DFT results

* Ba2ZrPbO6 (space group P4/mmm): GGA-PBEsol length of lattice vector a 4.242 Å, c 8.440 Å, crystal density 7.316 g/cc, mean distance to the closest neighbouring atom 2.275 Å, shortest O nearest-neighbour distance 2.061 Å, maximum first-shell O–neighbour separation r_max 2.159 Å
* sphalerite (ZnS), +1.6% uniaxial strain along [001]: PBE0@PBE calculated VBM–CBM gap 3.85 eV; vs measured: unstrained ZnS (β, F-43m): band gap 3.6 eV (0 K)
* cubic lead iron cobalt oxide Pb2FeCoO6 (space group Fm-3m): vdW-DF-cx magnetic moment 0.50 μ_B/atom
* rhombohedral NaGeI3 (space group R3m): GW (G0W0 from PBE) calculated smallest valence-to-conduction band gap at the same k-point 1.788 eV
* rhombohedral AlInPSb (space group R3m): GGA-PBE shear modulus (VRH average) 29.18 GPa, Hill-averaged Young's modulus 73.96 GPa, single-crystal elastic constant C11 97.53 GPa, single-crystal elastic constant C12 33.24 GPa, single-crystal elastic constant C13 27.29 GPa, single-crystal elastic constant C33 105.8 GPa
* tetragonal ordered Hf0.5Ti0.5S2 (space group P-4m2), at 4 GPa: AM05 calculated VBM–CBM gap 0.20 eV
* orthorhombic yttrium thallium bromide YTlBr4 (space group Cmmm), +2.25% uniaxial strain along [001]: GW (G0W0 from PBE) calculated smallest valence-to-conduction band gap at the same k-point 4.849 eV
* Zr5CN4 (space group C2/m), +1.6% biaxial strain in the (100) plane: LDA mean density of states in a window of roughly ±0.2 eV centred on E_F 0.303 states/eV per atom
* trigonal Au2Ni2In intermetallic (space group P3m1): PET-OMat-S (machine-learned potential) volume 16.3 Å³ per atom
* TaMoS4 (space group Pm): optB88-vdW mean density of states in a window of roughly ±0.2 eV centred on E_F 0.444 states/eV per atom
* orthorhombic ruthenium palladium nickel silicide RuPd2Ni3Si3 (space group Amm2), -1.5% biaxial strain in the (001) plane: GGA-PBEsol volume 12.1 Å³ per atom
* hexagonal lanthanum lead chloride La5Pb3Cl (space group P6_3/mcm): PET-OMat-S (machine-learned potential) volume 31.9 Å³ per atom
* cubic iron gallium nitride Fe3GaN (space group Pm-3m): GGA-PBEsol (remark: doubtful) mean density of states in a window of roughly ±0.2 eV centred on E_F 1.037 states/eV per atom
* monoclinic Y2GeSiO7 (space group Cm), +1% biaxial strain in the (010) plane, other dimensions held: HSE06@PBE calculated VBM–CBM gap 6.05 eV
* cubic titanium nitride TiN (space group F-43m): SevenNet-0 (machine-learned potential) (remark: without LO-TO splitting) ω_max(Γ) 415 cm⁻¹
* rhombohedral Cu4PtNi2Al intermetallic (space group R-3m), at 6 GPa: MACE-MPA-0 (machine-learned potential) volume 12.0 Å³ per atom
* CaCl2-type CaBr2 (space group Pnnm): GGA-PBEsol volume 31.9 Å³ per atom; vs measured: volume 32.74 Å³/atom (diffraction)
* TiO2 (space group Fd-3m): Buckingham (force field) volume 25.5 Å³ per atom; vs measured: TiO2 (P42/mnm): volume 10.41 Å³/atom (diffraction)
* orthorhombic strontium tin sulfide Sr2SnS4 (space group Ama2), +1.2% biaxial strain in the (010) plane: GGA-PBEsol volume 26.6 Å³ per atom; vs measured: unstrained Sr2SnS4 (Ama2): volume 26.61 Å³/atom (diffraction)
* Ni2In-type NiMnGe, -3% biaxial strain in the (0001) plane: GGA-PBE volume 12.1 Å³ per atom
* SiGe (space group Cm), +3% uniaxial strain along [100]: GFN1-xTB (tight binding) (remark: doubtful: the gap is so narrow that the bands may be crossed or inverted) calculated VBM–CBM gap 0.08 eV; vs measured: Si0.5Ge0.5 (alloy, amorphous): optical gap 1.45 eV (film, hydrogenated a-Si,Ge:H, about 50 at.% Ge, glow discharge, Tauc plot)
* monoclinic Zr8C3N5 (space group C2/m), C2/m order with 54% unlike pairs: GGA-PBEsol volume 12.2 Å³ per atom
* Y2F3Cl3 (space group P-6m2): GGA-PBEsol (remark: doubtful) harmonic average of the effective mass of holes over crystal directions 1.047 m₀
* TiSi2O6 (space group C222), -0.75% biaxial strain in the (001) plane: r²SCAN volume 15.5 Å³ per atom